Computed values

At the DFT (PBEsol) level, Ca2AsP3N8 (P1) (remark: doubtful) shows a harmonic average of the effective mass of holes over crystal directions of 1.197 mₑ.
According to r2SCAN+D3(BJ), NbPt2S3Se3 (Cm, monoclinic) has a density of states N(E) averaged over approximately E_F ± 0.2 eV of 0.329 states/eV per atom.
According to r2SCAN+D4, BaMgTe2 (Cm, monoclinic) has an ε_∞ (isotropic average) of 6.654 and a static refractive index n(0) averaged over directions of 2.579.
According to DFT (r2SCAN), Pb2SiGe3 (Cm, monoclinic) has a density of 6.575 g/cc, an average nearest-neighbor distance ⟨d_NN⟩ of 2.511 Å, a unit-cell edge length a of 14.11 Å, a unit-cell parameter b of 4.276 Å, a cell length c of 6.111 Å and a β angle of the conventional unit cell of 115.2 deg.
At the DFT (r2SCAN) level, thortveitite-type indium germanate (sheared by +1.2% between the [100] and [010] axes) shows an energy relative to the unstrained structure of 0.295 meV per atom and a shear stress of 0.607 GPa.
According to DFT (PBEsol), KGaSnSeS3 (P1) has an enthalpy of formation of -0.71 eV/atom.
At the r2SCAN+D3(BJ) level, 2H-TaS2 (P63/mmc) (+3% uniaxial strain along [11-20]) shows a lowest q = 0 optical phonon frequency ν_opt (minus sign if imaginary) of 24.64 cm-1.
At the GFN1-xTB (tight binding) level, Si3Ge2Sn (I-4m2, tetragonal) (under 1 GPa pressure) shows a V/N of 23.8 Å3/atom.
At the PET-OMat-S (machine-learned potential) level, BeCdPb2Bi4 (I-4, tetragonal) shows an elastic modulus C44 of 16.14 GPa, a Poisson's ratio ν_H in the Hill approximation of 0.348, a polycrystalline longitudinal sound velocity of 2.464 km/s, a transverse wave speed c_T in a polycrystalline solid of 1.189 km/s and a Debye temperature Θ_D from the average sound velocity of 119.4 K.
At the hybrid DFT (HSE06) level, Al6GaP3As4 (R3m) shows a calculated direct band gap of 2.495 eV and a harmonic average of the effective mass of holes over crystal directions of 0.304 mₑ.
According to DFT (r2SCAN), AgCuF6 (R-3, rhombohedral) (+2.4% biaxial strain parallel to (11-20), zero out-of-plane strain) (remark: without LO-TO splitting) has a highest Γ-point phonon frequency of 507 cm-1.
According to rVV10, BiSbSTeSe (Cm, monoclinic) (biaxially strained by +1% in the (100) plane) has a V/N of 30.6 Å3/atom.
According to PET-MAD-S 1.6 (machine-learned potential), TaWInC (P-6m2, hexagonal) has a B_0 of 158 GPa.
According to hybrid DFT (HSE06), KLaSnF6 (P3, trigonal) has a Debye temperature Θ_D from the average sound velocity of 269.5 K.
At the DFT (r2SCAN) level, SrAgSb (P63/mmc, hexagonal) (remark: without LO-TO splitting) shows a highest Γ-point phonon frequency of 156 cm-1.
At the r2SCAN+D3(BJ)-ATM level, Ba2LaNbO6 (C2/m, monoclinic) shows a calculated E_g of 3.61 eV.
At the SevenNet-l3i5 (machine-learned potential) level, NaAgIn2Se3Te (P1) shows an enthalpy of formation of -0.57 eV/atom.
According to HISS, SrYZn4 (Immm, orthorhombic) has a lowest q = 0 optical phonon frequency ν_opt (minus sign if imaginary) of -39.60 cm-1.
At the DFT (PBEsol) level, LaMn2SbAs (Cmcm, orthorhombic) shows a V/N of 19.3 Å3/atom.
According to DFT (r2SCAN), HfSn2GeO8 (Cmm2, orthorhombic) has an enthalpy of formation of -2.28 eV/atom.
According to rVV10, FrBiF6 (R-3, rhombohedral) has a V/N of 18.9 Å3/atom.
According to DFT (r2SCAN), HfTiCoNi (Amm2, orthorhombic) has a density of 9.809 g/cc, an average nearest-neighbor distance ⟨d_NN⟩ of 2.563 Å, a unit-cell edge length a of 4.036 Å, a unit-cell parameter b of 3.017 Å, a cell length c of 9.564 Å and a ⟨d_NN⟩ (Ti site, 7-fold coordination) of 2.587 Å.
At the AFQMC level, TlAsSe2 (R3m, rhombohedral) shows a cohesive energy E_c of 2.855 eV/atom.
At the GW (G0W0@HSE06) level, magnesium peroxide (Pa-3, cubic) (biaxially strained by -2% in the (001) plane) shows a calculated direct band gap of 8.625 eV. Measurements on MgO2 (Pa-3) find an optical gap of 4.41 eV (nanostructure, UV-Vis absorption).
At the SevenNet-l3i5 (machine-learned potential) level, YPdGa6 (P4/mmm, tetragonal) shows an enthalpy of formation of -0.44 eV/atom.
According to rSCAN, D022 tantalum trialuminide (I4/mmm, tetragonal) has a V/N of 15.6 Å3/atom. Measurements on it find a volume of 15.75 Å³/atom (293 K, diffraction).
According to hybrid DFT (HSE06), VNbC2 (P-6m2, hexagonal) has a B_0 of 261 GPa.
According to DFT (r2SCAN), TlGa3Al2N6 (P3m1, trigonal) (remark: without LO-TO splitting) has a highest Γ-point phonon frequency of 818 cm-1.
According to LAK, SrInGeH (P3m1, trigonal) has an electron effective mass m* of 0.28 mₑ.
At the DFT (PBEsol) level, aluminum vanadate (Cmcm, orthorhombic) (remark: doubtful) shows an electron effective mass m* of 2.27 mₑ.
According to DFT (LDA), Cs2Sb2STe3 (P1, triclinic) has a calculated E_g of 1.21 eV.
At the DFT (PBEsol) level, Sr2ZnCdO2Se2 (Cm, monoclinic) shows a transverse wave speed c_T in a polycrystalline solid of 2.186 km/s and a Debye temperature Θ_D from the average sound velocity of 260.7 K.